Calculated properties

Calculations on a (101)-oriented surface of Ir4RuW5 [P4/mmm, no. 123] (slab thickness = 10.9 Å) with r2SCAN meta-GGA yield a surface energy γ of 3.45 J m⁻².
With r2SCAN meta-GGA, we obtain for substitutional Sb on the S site (site 1 of 2) in GaO2PS2 [P1, no. 1] (1/12 substitution) a total magnetic moment per cell of 1 Bohr magnetons and a largest local spin magnetic moment μ_spin of 0.330 Bohr magnetons.
Calculations on AgBr4CsCuLi [C2, no. 5] with r2SCAN+D3(BJ) (remark: doubtful: it includes the strain energy of another functional's geometry) yield a ΔE_f of -1.24 eV/atom.
With HSE06 hybrid DFT, we obtain for O2SrZn [R-3m, no. 166] a cell parameter a of 3.827 angstrom, a c lattice constant of 18.01 angstrom, a ρ of 4.033 g/cm^3, a mean nearest-neighbour (NN) spacing of 1.950 angstrom and a smallest interatomic separation of 1.753 angstrom.
Calculations on a sheet of V2MoTe6 [C2/m] (2 layers) with TASK (remark: doubtful) yield a DOS near E_F (about ±0.2 eV) of 0.276 states/eV per atom.
Calculations on a (100)-oriented surface of Fe2NpSi2 [I4/mmm, no. 139] (slab thickness = 7.8 Å) with r2SCAN meta-GGA (remark: doubtful: the cell isn't fully relaxed) yield a surface energy γ of 2.23 J m⁻².
With WC, we obtain for a (100)-oriented surface of MgZr3 [Pmmn, no. 59] (slab thickness = 10.3 Å) a DOS near E_F (about ±0.2 eV) of 1.162 states/eV per atom.
With GGA-PBEsol, we obtain for Ag5Pd2 [C2/c, no. 15] a lowest optical-branch frequency at the BZ center (negative for an imaginary mode) of 73.99 cm^-1.
Calculations on MgPbSnSe3 [P3m1] with GGA-PBEsol yield a mean atomic volume of 25.2 Å^3/atom.
As measured, bulk Li2S3Te (P21/c) has a band gap of 1.95 eV (powder, diffuse reflectance). With sX-LDA, we obtain for a (001)-oriented surface of Li2S3Te [P21/c, no. 14] (slab thickness = 7.7 Å) a theoretical lowest direct bandgap of 1.591 eV.
Calculations on the (101) surface of CuAl6 [I4/mmm] (8.4 Å film) with r2SCAN meta-GGA yield a DOS near E_F (about ±0.2 eV) of 0.375 states/eV per atom.
With r2SCAN+SOC, we obtain for V substituting for Ti in Ti2MoCo [Fm-3m] (1 in 16) a substitution energy E_sub of 0.03 eV.
With GGA-PBEsol, we obtain for AuPt4Sn [P21/m, no. 11] a theoretical electronic band gap of 0.00 eV.
With r2SCAN meta-GGA, we obtain for MoWCo4Ni2 [Cmmm] a mean atomic volume of 11.4 Å^3/atom.
With r2SCAN meta-GGA, we obtain for Cs4O4Rh [I4/m, no. 87] (remark: not the ground state) a mean atomic volume of 24.7 Å^3/atom.
Calculations on substitutional Nb on the Sc site (site 3 of 3) in Cu4Sc3Y [P4/mmm, no. 123] (1/12 substitution) with HSE06 hybrid DFT yield a substitution energy E_sub of 1.36 eV.